LaAuS2 in Pmma; N12 (remark: without LO-TO splitting); highest zone-center phonon: 342 cm⁻¹
HfSiO4 in P63mc, same cell size and shape as TiSiO4; GW (G0W0 from HSE06); computed smallest direct gap: 7.652 eV
MgMoN2 in P63/mmc, ε_[0001] = +2%, uniaxial; vdW-DF-C09; volume: 9.9 Å³ per atom; vs experiment: unstrained MgMoN2 (P63/mmc): volume = 9.68 Å³/atom (298 K, diffraction)
Cu2CdSiSe2Te2 in Fmm2; MS2 (remark: doubtful: it includes the strain energy of another functional's geometry); formation energy: -0.20 eV per atom
Sc3Ag2Zn3 in P-62m; PET-OMAD-S (machine-learned potential); formation energy: -0.22 eV per atom
Cd2Hg2ZnS5 in Cm; DFT (r2SCAN); lattice constant a: 13.58 Å; lattice constant b: 4.082 Å; lattice constant c: 10.05 Å; density: 5.814 g/cm³; mean distance to the nearest neighbour: 2.464 Å; β of the conventional cell: 119.2 °
PdSbSe in Pmn21; BEEF-vdW; density of states within about 0.2 eV of the Fermi level: 0.508 states/eV per atom
YFe2Ga2C in P4/mmm; MACE-MPA-0 (machine-learned potential); elastic constant C44: 76.17 GPa; Poisson's ratio (Hill average): 0.256; longitudinal speed of sound in a polycrystal: 5.868 km/s; transverse speed of sound in a polycrystal: 3.362 km/s; elastic Debye temperature: 463.0 K
B20 PtAl in P213, uniaxial [111] strain of +3.6%, laterally clamped; DFT (r2SCAN); lowest optical phonon at the zone centre (negative if imaginary): 86.24 cm⁻¹
MgYAgCu in F-43m; PET-OMat-S (machine-learned potential); formation energy: -0.24 eV per atom
ScAlSi in I4/mmm; DFT (r2SCAN); phonon-limited resistivity at 300 K: 19.8 μΩ cm
BaSr2O3 in Immm; MS1; computed band gap: 2.82 eV
MgCu2SiSe4 in I-42m; hybrid DFT (HSE06); computed band gap: 2.02 eV
Na2Li2BaP2 in R-3m; DD-RSH-CAM+SOC; computed smallest direct gap: 1.992 eV
HgPbSe in P3m1, same cell size and shape as HgSnSe; PBEsol+D3; density of states within about 0.2 eV of the Fermi level: 0.210 states/eV per atom; mean Fermi velocity: 7.669 10⁵ m/s
Ti3Mo2Rh in P4/mmm; SG4; computed band gap: 0.00 eV
Mn3Pb in P63/mmc; PET-OMat-S (machine-learned potential); lowest optical phonon at the zone centre (negative if imaginary): 86.75 cm⁻¹
WGe3O8 in Immm; DFT (PBEsol); transverse speed of sound in a polycrystal: 4.158 km/s; elastic Debye temperature: 634.4 K
Pb2Zn4S5Se in R3m, same cell size and shape as Hg2Zn4S5Se; DFT (PBEsol) (remark: without LO-TO splitting); highest zone-center phonon: 381 cm⁻¹
AlInWO6 in P312, biaxial ε_∥ = +2%, (10-10) plane; WC; computed band gap: 2.24 eV
D022 Pd3In, ε_[110] = +1.5%, uniaxial; DFT (r2SCAN); density of states within about 0.2 eV of the Fermi level: 0.355 states/eV per atom; mean Fermi velocity: 7.352 10⁵ m/s; energy relative to the unstrained cell: 1.072 meV/atom; uniaxial stress, positive in tension: 1.417 GPa
HfPdTe4 in P-3m1; PET-OMat-S (machine-learned potential); bulk modulus: 23 GPa
SrCaSn2O6 in Imm2; DFT (PBEsol); electron effective mass: 0.36 electron masses
LiCdPTe4 in I-4; optB88-vdW; hole mass (harmonic mean over directions): 0.526 m_e; shear modulus (Hill average): 8.67 GPa; Young's modulus (Hill average): 22.87 GPa; elastic constant C11: 33.25 GPa; elastic constant C12: 12.67 GPa